Simulation summary

optB88-vdW gives rock-salt InN (Fm-3m) (ε_[110] = -1.5%, uniaxial) a lowest optical phonon at the zone centre (negative if imaginary) of 239.0 cm⁻¹. PBEsol predicts that La2Co8AlGa (Immm) has a formation energy of -0.2 eV per atom. r²SCAN gives Ga₂Se₂Te (I4₁md) (+3% isotropic strain within the (100) plane) a volume of 31 Å³ per atom. In experiments on unstrained Ga2Se2Te (I41md), the volume is 28.26 Å³/atom (diffraction). HSE06 gives SrRu₂Ga₃ intermetallic (P6/mmm) a formation energy of -0.4 eV per atom. HSE06 gives Co2Sn3Ge (Pn-3m) a density of states within about 0.4 eV of the Fermi level of 0.382 states/eV per atom, a highest zone-centre vibration of the computed cell of 235.6 cm⁻¹ and an energy of mixing from CoSn2 and CoGe2 in the Fm-3m structure of 49.59 meV/atom. r²SCAN predicts that LaZnCd intermetallic (P6₃/mmc) has a formation energy of -0.4 eV per atom. TPSS predicts that RhPt₅ intermetallic (Cmmm) has a density of states within about 0.2 eV of the Fermi level of 1.851 states/eV per atom. CHGNet 0.3.0 (machine-learned potential) gives Ta₂NiIrPt₂Zn₂ (C222) (-1.6% isotropic strain within the (001) plane) a volume of 15 Å³ per atom. PET-OMat-S (machine-learned potential) predicts that MgZnIn (F-43m) has a shear modulus (Hill average) of 20.95 GPa, a Young's modulus (Hill average) of 54.32 GPa, an elastic constant C11 of 68.36 GPa, an elastic constant C12 of 32.61 GPa, an elastic constant C44 of 23.28 GPa and a Poisson's ratio (Hill average) of 0.297. LDA predicts that TiMnIrSn (F-43m) has a longitudinal speed of sound in a polycrystal of 5.563 km/s, a transverse speed of sound in a polycrystal of 2.918 km/s and an elastic Debye temperature of 400.8 K. PET-MAD-S 1.6 (machine-learned potential) predicts that Pb3Sn2Se5 (Immm) has a formation energy of -0.6 eV per atom. LDA gives the tin oxide Sn₃O₄ (P2₁/c) a volume of 16 Å³ per atom. r²SCAN gives Al5Ga (Cmmm) a volume of 16 Å³ per atom. PET-MAD-S 1.6 (machine-learned potential) gives ordered Rb₀.₅K₀.₅PF₄ (C2) (remark: without LO-TO splitting) a highest zone-center phonon frequency of 785 cm⁻¹. AM05 predicts that the silver zinc indium sulfide AgZn₂InS₄ (I-42m) has a hole mass (harmonic mean over directions) of 0.331 m_e. OFR2 gives HfIn₂Al intermetallic (I-4m2) a density of states within about 0.2 eV of the Fermi level of 0.327 states/eV per atom and a mean Fermi velocity of 6.800 10⁵ m/s. HISS+SOC gives the zirconium gallium antimonide Zr₂GaSb₃ (P-4m2) (+2.4% shear deformation between [100] and [001]) a density of states within about 0.2 eV of the Fermi level of 0.285 states/eV per atom, an energy relative to the unstrained cell of 3.000 meV/atom and a shear stress of 1.715 GPa. r²SCAN gives the tungsten niobium carbide WNb₃C₃ (R3m) a formation energy of -0.5 eV per atom. PET-OMat-S (machine-learned potential) predicts that CuAgCdGeS₂Te₂ (C2) has a bulk modulus of 48 GPa. HSE06 predicts that ordered Cd₀.₆Zn₀.₄Se₀.₄Te₀.₆ (Imm2) (+2% isotropic strain within the (010) plane) has a lowest optical phonon at the zone centre (negative if imaginary) of 32.64 cm⁻¹. HISS gives V₂Pt intermetallic (Fmmm) a theoretical band gap of 0.0 eV. PBEsol predicts that SC16 GaAs (ε_[001] = +1%, uniaxial) has a lowest optical phonon at the zone centre (negative if imaginary) of 60.53 cm⁻¹. SevenNet-l3i5 (machine-learned potential) predicts that Cs₂KRbAgAuP₂ (P1) has a formation energy of -0.4 eV per atom. PBEsol gives the ruthenium tantalum oxide RuTaO₄ (I4₁md) (remark: doubtful; without LO-TO splitting) a highest zone-center phonon frequency of 808 cm⁻¹. PBEsol predicts that ordered In₁.₅Al₀.₅NP (Amm2) has a highest zone-centre vibration of the computed cell of 488.5 cm⁻¹. HSE03 gives As₂SeSBr₂ (Pm) (remark: doubtful: it includes the strain energy of another functional's geometry) an energy of mixing from AsSeBr and AsSBr in the P21/m structure of 3.362 meV/atom. PBEsol gives MgCrTeO6 (P312) a transverse speed of sound in a polycrystal of 3.544 km/s and an elastic Debye temperature of 531.7 K. r2SCAN+D4 predicts that the rubidium gold iodide Rb₄AuI₃ (Cmmm) (under 2 GPa) (remark: without LO-TO splitting) has a highest zone-center phonon frequency of 116 cm⁻¹. PBEsol gives Zn₃SeTe₂ (Cc) a lattice constant a of 7.251 Å, a lattice constant b of 12.56 Å, a lattice constant c of 7.247 Å, a density of 5.658 g/cm³, a mean distance to the nearest neighbour of 2.507 Å and a β of the conventional cell of 109.4 °. DD-RSH-CAM gives NaGaO2 (R-3m) (+2% biaxial strain in the (0001) plane) a theoretical band gap of 6.6 eV. PBEsol+D3(BJ) predicts that BeCd3Se2Te2 (Fmm2) (remark: doubtful) has a mean electronic relative permittivity of 8.387 and a long-wavelength refractive index (mean over directions) of 2.896. vdW-DF2 predicts that the silver mercury tin sulfide Ag₂HgSnS₄ (I-42m) (ε_[001] = -0.5%, uniaxial) has an energy relative to the unstrained cell of 0.053 meV/atom and a uniaxial stress, positive in tension of -0.104 GPa.